{"formula": "Ti2NbMo3N6", "sg": "R3", "xc": "r2SCAN", "lattice parameter along the a axis [angstrom]": 4.960, "c-axis lattice parameter [angstrom]": 16.87}
{"formula": "GaCu2Ni5", "sg": "I4/mmm, no. 139", "xc": "r2SCAN", "lattice parameter along the a axis [angstrom]": 3.583, "c-axis lattice parameter [angstrom]": 13.71}
{"formula": "Ni3Pt5Pd6Al2", "sg": "C2", "xc": "r2SCAN", "remark": "doubtful", "density of states N(E) averaged over approximately EF ± 0.4 eV [states/eV per atom]": 0.779}
{"formula": "CuPd6Ba2P", "sg": "R-3m, no. 166", "case": "(11-20) slab, 6.8 Å thin film", "xc": "PBEsol", "E_vac − EF [eV]": 3.48}
{"formula": "GaIn3Se4", "sg": "Pm-3m, no. 221", "xc": "HISS", "density of states N(E) averaged over approximately EF ± 0.4 eV [states/eV per atom]": 0.339, "largest normal-mode wavenumber at the simulation cell's Brillouin-zone center [cm⁻¹]": 143.7}
{"formula": "Hg2Cd4S3Te3", "sg": "P1, no. 1", "case": "neutral tellurium antisite on the cadmium site (site 2 of 4), supercell size: 24 atoms", "xc": "TPSS", "total spin moment per cell [Bohr magnetons]": 0.000, "largest single-site spin moment (m_max) [Bohr magnetons]": 0.000}
{"formula": "Mo2W2GeSi7", "sg": "Cm, no. 8", "case": "neutral silicon vacancy (next to 2 Mo, 5 Si and 3 W), supercell size: 36 atoms, reference: pure elements", "xc": "r2SCAN", "ΔEf [eV]": 2.79}
{"formula": "W2ZnLa2Ba2O12", "sg": "R-3, no. 148", "case": "neutral lanthanum vacancy, supercell size: 38 atoms", "xc": "HSEsol", "computed maximum bandgap in the neighbourhood of the Fermi energy [eV]": 2.176, "computed HOMO-LUMO gap [eV]": 1.141, "total spin moment per cell [Bohr magnetons]": 3, "largest single-site spin moment (m_max) [Bohr magnetons]": 0.812, "lab value": "undoped W2ZnLa2Ba2O12 (R-3): band gap = 3.75 eV (powder, diffuse reflectance)"}
{"formula": "Ba2Cu3Se2O2", "sg": "I4/mmm", "case": "(100) surface, 4.0 Å film", "xc": "PBEsol", "surface energy γ [J m⁻²]": 0.70}
{"formula": "Sn2CeLi", "sg": "Cmcm, no. 63", "xc": "HSE06", "net spin moment [μ_B/atom]": 0.25}
{"formula": "Co2Ge", "case": "(100)-oriented film, thickness ~7 Å, Ir replacing the outermost Co atoms", "xc": "HSE06", "computed Eg [eV]": 0.00}
{"formula": "NiRuHfSi2", "sg": "I-4m2, no. 119", "xc": "r2SCAN", "density of states N(E) averaged over approximately EF ± 0.4 eV [states/eV per atom]": 0.428}
{"formula": "Ta7Mo", "sg": "P2/m", "case": "Ti substituting for Ta (site 2 of 4), 1 in 28", "xc": "rev-vdW-DF2", "remark": "doubtful: it includes the strain energy of another functional's geometry", "ΔE_sub [eV]": 0.13}
{"formula": "Pd2Au3Sn2", "sg": "C2/m", "case": "(010) surface, 5.2 Å film", "xc": "r2SCAN", "remark": "doubtful: it includes the strain energy of another functional's geometry", "surface energy γ [J m⁻²]": 0.97}
{"formula": "HfZrW2C4", "sg": "C2/m", "xc": "PBEsol", "lowest optical-branch frequency at the BZ center (negative for an imaginary mode) [cm⁻¹]": 81.70}
{"formula": "HgCd2Se2Te", "sg": "Imm2, no. 44", "case": "(010) slab, 11.1 Å thin film", "xc": "PET-OMAD-S (machine-learned potential)", "surface energy γ [J m⁻²]": 0.26}
{"formula": "A15 NiV3", "xc": "optB88-vdW", "density of states N(E) averaged over approximately EF ± 0.4 eV [states/eV per atom]": 1.362}
{"formula": "TaWN2", "sg": "Cmc21", "case": "(010) surface, 8.7 Å film", "xc": "HSE06", "density of states N(E) averaged over approximately EF ± 0.2 eV [states/eV per atom]": 0.191}
{"formula": "In2ZnBa4", "sg": "I4/mmm, no. 139", "case": "gallium incorporated on the indium sublattice, 1 out of 8", "xc": "r2SCAN+SOC", "remark": "doubtful: it includes the strain energy of another functional's geometry", "ΔE_sub [eV]": 0.31}
{"formula": "NbCa6O8", "sg": "Fm-3m, no. 225", "case": "neutral calcium vacancy, supercell size: 30 atoms, reference: pure elements", "xc": "TM", "remark": "doubtful: it includes the strain energy of another functional's geometry", "ΔEf [eV]": 1.39}
{"formula": "Hg2Cd3Se2Te3", "sg": "Cm, no. 8", "case": "neutral cadmium vacancy (next to 1 Se and 3 Te), supercell size: 30 atoms, reference: pure elements", "xc": "MS-B86bl", "remark": "doubtful: it includes the strain energy of another functional's geometry", "ΔEf [eV]": 2.41}
{"formula": "SnVS4", "sg": "P2/c, no. 13", "case": "atomically thin sheet, 2-layer slab", "xc": "HISS", "computed Eg [eV]": 1.57}
{"formula": "FeAl2", "sg": "P4/mmm", "case": "Ru substituting for Fe, 1 in 8", "xc": "PBEsol", "density of states N(E) averaged over approximately EF ± 0.4 eV [states/eV per atom]": 0.563, "electron spin polarization in an energy window around EF [%]": -32.46, "total spin moment per cell [Bohr magnetons]": 5.724, "largest single-site spin moment (m_max) [Bohr magnetons]": 1.249}
{"formula": "MgTe", "case": "(010)-oriented film, with a thickness of about 14 Å", "xc": "HSE12", "electron affinity (EA) [eV]": 2.97}